First-principles data

A (010) film of SrCaGa2 (about 8 Å thick (on the ordered crystal's own axes), with Mg for the outermost Ca) was studied in HSE06, where its E_vac − E_F equals 3.12 eV.
Within r2SCANh, a neutral Sr vacancy (5-fold site) in Sr5Sn3 (Fmmm) (32-atom cell) is found to have a largest local magnetic moment (spin contribution) of 0.254 μ_B.
Within PBEsol, Ta7V6 (R-3m) is found to have a C33 of 286.9 GPa, a C44 of 54.52 GPa, an isotropic Poisson ratio (VRH) of 0.382, a longitudinal sound velocity v_l (polycrystalline) of 4.689 km s⁻¹, a shear sound speed (polycrystalline) of 2.053 km s⁻¹ and a θ_D from the mean sound velocity of 275.7 K.
Mn1 Pd6 V2 (C2/m, #12) was studied in SevenNet-l3i5 (machine-learned potential), where its softest optical mode frequency at q = 0 (negative if unstable) equals 53.39 cm-1.
The Sr_Ca defect in scheelite-type CaMoO₄ (I4₁/a, #88) (25% Sr-doped) was studied in HSE06, where its computed largest E_g near the Fermi energy equals 5.150 eV and its computed occupied-unoccupied gap equals 5.150 eV. When undoped CaMoO4 (tetragonal scheelite, I41/a) is measured, the band gap is 3.79 eV (powder, UV-vis diffuse reflectance).
Within r²SCAN, Ag3 Pt1(100) surface (I4/mmm, #139) (slab thickness = 8.1 Å) is found to have a mean nearest-neighbour distance of 2.783 Å, a film thickness (nucleus to nucleus) of 6.163 Å and a closest atom–atom distance of 2.752 Å.
Within LDA, C3 Nb2 Zr2(11-20) surface (R-3m, #166) (slab thickness = 6.4 Å) (remark: doubtful: it includes the strain energy of another functional's geometry) is found to have an E_surf of 3.18 J/m^2.
Within r2SCAN+SOC, the Te_As defect (next to 1 Al and 3 Ga) in Al4 As3 Ga2 N3 (P3m1, #156) (site fraction 1/9) is found to have a density of electronic states g(E) within roughly 0.4 eV on either side of the Fermi level of 0.101 states/eV per atom.
Within HSE06, the S_O defect (3-fold site) in sodalite-type Ca₄Al₆O₁₃ (site fraction 1/26) is found to have a computed largest E_g near the Fermi energy of 4.864 eV and a computed occupied-unoccupied gap of 4.864 eV.
Within r²SCAN, the Hf_Hg defect in stannite Cu₂HgSiTe₄ (I-42m, #121) (site fraction 1/5) (remark: doubtful) is found to have a cell spin magnetic moment of 0.500 μ_B and a largest local magnetic moment (spin contribution) of 0.308 μ_B.
Ba6 Ga1 Sb2 (P-62m, #189) was studied in PET-MAD-S 1.6 (machine-learned potential), where its volume equals 42.1 Å^3/atom.
Within PBEsol, La substituting for Ba in BaMnAl3 (Pm-3m) (1 in 8) is found to have a substitutional energy of -0.69 eV.